Computed values

With rev-vdW-DF2, we obtain for a sheet of WMoO6 (Pmc21) (2 layers) a cleaving energy of 0.32 J/m2.
With MACE-MPA-0 (machine-learned potential), we obtain for alpha-quartz GeO2 (P3221) a volume per atom of 14.4 A^3/atom. When it is measured, the volume is 13.53 Å³/atom (diffraction).
With r2SCAN, we obtain for Ta2O5 (tantalum(V) oxide) (Pbam) a lattice parameter along the a axis of 5.635 Å, a lattice constant b of 12.03 Å and a cell parameter along the c axis of 3.569 Å.
With optB88-vdW, we obtain for a sheet of Ga2SeS (P3m1) (2 layers) a conduction band minimum below the vacuum level of 3.94 eV.
With PBEsol, we obtain for the (10-11) surface of Al (R-3m) (5.8 Å film) an E_surf of 0.76 J/m2. As measured, Al (phase not stated) has a mean surface energy of 1.08 J/m² (at melting point).
Calculations on NbTaC2 (P4/mmm) with PET-MAD-S 1.6 (machine-learned potential) yield a volume per atom of 11.2 A^3/atom.
Calculations on the trirutile cobalt antimonate(100) surface (7.0-Å-thick slab) with PBEsol yield a magnetization M of 0.34 μB/atom.
With PBEsol, we obtain for NiRhCuAl (Pmm2) (remark: without LO-TO splitting) a highest-frequency Γ mode without LO–TO splitting of 315 cm^-1.
With MACE-MPA-0 (machine-learned potential), we obtain for C incorporated on the N sublattice in zinc blende hafnium mononitride (1 of 16 replaced) a substitution energy of 1.38 eV.
Calculations on Ti5Te4 (I4/m) with revTPSS yield a density of states within about 0.4 eV of the Fermi energy of 0.782 states/eV per atom.
Calculations on a neutral Se-on-S antisite (site 1 of 6) in TiSnS3Se (P3m1) (36-atom cell) with LDA yield a calculated electronic gap between occupied and empty levels of 0.000 eV.
With r2SCAN, we obtain for a neutral Cu interstitial in H6AlO4Cl (C2/c) (48-atom cell, from the pure elements) (remark: doubtful: it includes the strain energy of another functional's geometry) an energy of formation of 3.42 eV.
With r2SCAN, we obtain for the (110) surface of zircon-type ScPO4 (I41/amd) (9.4 Å film) a conduction band minimum below the vacuum level of 3.61 eV.
With optB86b-vdW, we obtain for the B20 cobalt monosilicide(001) surface (13.2-Å-thick slab) a vacuum work function of 4.72 eV. In the lab, CoSi (P213) shows a work function of 4.87 eV (polycrystal).
Calculations on ScInN2 (P4/mmm) with AM05 yield a calculated largest Eg near the Fermi energy of 0.507 eV and a calculated electronic gap between occupied and empty levels of 0.507 eV.
With PBEsol, we obtain for famatinite Cu3SbS4 (I-42m) a density of states within about 0.4 eV of the Fermi energy of 0.328 states/eV per atom.
With PBEsol, we obtain for the D019 WIr3(0001) surface (4.4-Å-thick slab) a calculated bandgap of 0.00 eV.
With LDA, we obtain for a sheet of H2NiO2 (P-3m1) (3 layers) an effective mass of electrons of 1.57 m_0.
With r2SCAN, we obtain for Ga6AlIn5As3Sb9 (Cm) an average nearest-neighbor distance around Al (CN = 4) of 2.647 Å and an average nearest-neighbor distance around In (CN = 4) of 2.743 Å.
Calculations on L12 AlFe3 with PBEsol yield a density of states within about 0.2 eV of the Fermi energy of 0.614 states/eV per atom, a mean Fermi velocity ⟨vF⟩ of 2.818 10⁵ m/s, a spin polarisation near the Fermi level of -13.09 % and a maximum site-projected spin moment of 2.276 Bohr magnetons. In experiments on AlFe3 (Fm-3m), the ordered moment is 2.14 μB (for Fe, Fe I site).
With LDA, we obtain for a (001)-oriented slab of NbC (niobium(IV) carbide) (approximately 9 Å thick, with Hf on the outermost Nb sites) a density of states within about 0.2 eV of the Fermi energy of 0.278 states/eV per atom.
Calculations on the (110) surface of MnPtSb (F-43m) (4.4 Å film) with PBEsol yield a vacuum work function of 4.32 eV.
With LDA, we obtain for PbCdSSe (R3m) an effective mass of electrons of 0.25 m_0.
Calculations on the IrCuAl2(110) surface (P4/mmm) (8.4-Å-thick slab) with WC yield a density of states within about 0.2 eV of the Fermi energy of 0.424 states/eV per atom.
With PBEsol, we obtain for Ni3Sn4 (C2/m) a density of states within about 0.2 eV of the Fermi energy of 0.413 states/eV per atom.
Calculations on CoCu (P-6m2) with MEAM (force field) (remark: without LO-TO splitting) yield a highest-frequency Γ mode without LO–TO splitting of 230 cm^-1.
Calculations on TaSi (P63/mmc) with PBE (remark: doubtful: it includes the strain energy of another functional's geometry) yield a formation energy of 0.28 eV per atom.
Calculations on the Al3B2P5(100) surface (Imm2) (3.6-Å-thick slab) with PBE yield an ionization potential (IP) of 5.64 eV.
With PBEsol, we obtain for Ni2CuAl3 (Cmmm) a density of states within about 0.4 eV of the Fermi energy of 0.298 states/eV per atom.
Calculations on the GaAl3PAs3(11-20) surface (R3m) (10.0-Å-thick slab) with PBE yield an ionization potential (IP) of 5.31 eV.
Calculations on the B4 magnesia(10-10) surface (8.6-Å-thick slab) with PBEsol yield an E_surf of 1.40 J/m2. Measurements on MgO (Fm-3m) find a mean surface energy of 1 J/m² (298 K).
With LDA, we obtain for AlBN2 (Amm2) a volume per atom of 10.1 A^3/atom.